DFT results

Task: estimate the MACE-MPA-0 (machine-learned potential) result for SnGaSiN3 (Cc) (remark: without LO-TO splitting).
Answer: top zone-centre optical mode 773 cm^-1

Q: What does r²SCAN+D3(BJ) give for β-gallium monosulfide (at 1 GPa)?
A: The cell volume per atom is 20.8 Å³ per atom.
Measurements on GaS (P63/mmc) at ambient pressure find a volume of 21.57 Å³/atom (diffraction).